V7W6 (R-3m), (10-11) surface, 8.4 Å film by hybrid DFT (HSE06) => computed band-gap energy 0.00 eV
In2AlAs2Sb (I-4m2), Si_As, 1 out of 10 by SG4 (remark: doubtful) => ΔE_sub 1.30 eV
TaPdZn2 (P4/mmm), (110) surface, 6.1 Å film by r2SCAN+SOC => E_surf 1.92 J m-2
NbWSi2C4 (P3m1) by AM05 => mean density of states in a window of roughly ±0.4 eV centred on E_F 0.371 states/eV per atom
Hf3P (I-4) by DFT (r2SCAN) => mean density of states in a window of roughly ±0.4 eV centred on E_F 0.604 states/eV per atom
MgRhSb (F-43m), In_Mg, 1 out of 8 by r2SCAN+D3(BJ) => mean density of states in a window of roughly ±0.4 eV centred on E_F 0.543 states/eV per atom
CuIn6Sb2 (P-62m) by DFT-PBEsol => volume 24.4 A^3/atom
CdSn3Se4 (R-3m), (10-10) surface, 3.6 Å film by DFT (r2SCAN) => EA 4.35 eV
TaOsSb (110) (F-43m), 6.5 Å thick layer by DFT (LDA) (remark: doubtful: it includes the strain energy of another functional's geometry) => E_surf 2.39 J m-2
Bi2Te2S (C2/m) by SevenNet-l3i5+D3(BJ) (machine-learned potential) => Voigt–Reuss–Hill shear modulus 17.30 GPa, Hill Young's modulus E_H 44.46 GPa, elastic stiffness constant C11 67.69 GPa, elastic stiffness constant C12 25.22 GPa, elastic stiffness constant C13 25.24 GPa, elastic stiffness constant C33 37.30 GPa
chalcopyrite CdSiAs2 (I-42d), Mn substituting for Si, 25% Mn by hybrid DFT (HSE06) => computed largest energy gap near the Fermi level 0.493 eV, computed energy gap between occupied and unoccupied states 0.000 eV, total spin moment m_s of the cell 3 μ_B, maximum local spin moment 4.016 μ_B; vs expt.: undoped CdSiAs2 (I-42d): band gap = 1.6 eV
Nb4AlB (P4/mcc), N_i^0, 24-atom supercell by DFT (r2SCAN) => max. displacement of host atoms 0.274 Å
InAlB2P4 (Pmm2), Zn substituting for In, 1 in 4 by hybrid DFT (HSE06) => computed energy gap between occupied and unoccupied states 0.000 eV
Ga6NP4As (R3) by DFT-PBEsol => hole effective mass m_h* harmonically averaged over directions 0.351 m0
wolframite-type NiMoO4 (P2/c) by TM (remark: not the ground state) => maximum local spin moment 1.586 μ_B; vs expt.: NiMoO4 (C2/m): ordered moment = 1.62 μB (for Ni, 1.5 K, neutron powder diffraction)
MoSi2-type Au2Al (I4/mmm), (100) surface, 6.7 Å film by MACE-MPA-0 (machine-learned potential) => E_surf 1.05 J m-2
CaMg2La (Fm-3m), neutral Mg-on-Ca antisite, 32-atom cell by AM05 => mean density of states in a window of roughly ±0.4 eV centred on E_F 0.899 states/eV per atom
PtCu3 (Pm-3m), Ca_Cu, 1 out of 24 by DFT (r2SCAN) => ΔE_sub -0.05 eV
LaRhGa4Ge2 (P4/mmm) by DFT-PBEsol (remark: doubtful) => Hill-averaged Poisson ratio 0.355, polycrystalline shear wave velocity 2.021 km s⁻¹, Θ_D (elastic) 255.3 K
NiCu3 (P4/mmm) by DFT (r2SCAN) => mean density of states in a window of roughly ±0.4 eV centred on E_F 0.703 states/eV per atom
Ca5LaN4 (C2/m) by DFT (r2SCAN) => smallest interatomic separation 2.372 Å
IrRhZnSi (110) (F-43m), 6.3 Å thick layer by HSEsol => computed band-gap energy 0.00 eV
BSi2P (I-42d) by DFT (LDA) (remark: doubtful: the gap is so narrow that the bands may be inverted) => hole effective mass m_h* harmonically averaged over directions 0.295 m0
TaIr2Cu (I4/mmm), neutral Ir vacancy, 32-atom cell, from the pure elements by DFT-PBEsol => E_form 2.66 eV